How well do first-principles methods describe NaBa3Ir2O9 (P63/mmc)?

Volume. Calculations give 14.46 Å³/atom with r²SCAN. In the lab it is 14.50 Å³/atom (diffraction).